## Co₃PdSi₄ (R3, No. 146)
PET-OMat-S (machine-learned potential) results
remark: without LO-TO splitting
top zone-centre optical mode: 394 cm-1

## 1T-palladium disulfide (P3̄m1, No. 164), with the lattice vectors of PdSe₂
r2SCAN+D3(BJ) results
remark: without LO-TO splitting
top zone-centre optical mode: 309 cm-1
experiment: PdS2 (Pbca): highest zone-centre phonon 482 cm⁻¹ (film, 10 nm, polarized Raman)

## Zn₄S₂SeTe (Cm, No. 8), with the lattice vectors of Sn₄S₂SeTe
DFT (PBEsol) results
remark: without LO-TO splitting
top zone-centre optical mode: 331 cm-1

## rubidium hexachloroplumbate(IV) (P3̄m1, No. 164)
HISS+SOC results
remark: without LO-TO splitting
top zone-centre optical mode: 297 cm-1